C8H4N8 (P21): calculated and measured properties

Volume: calculated: r2SCAN+rVV10 10.7 Å³/atom | lab: 11.17 Å³/atom (100 K, diffraction)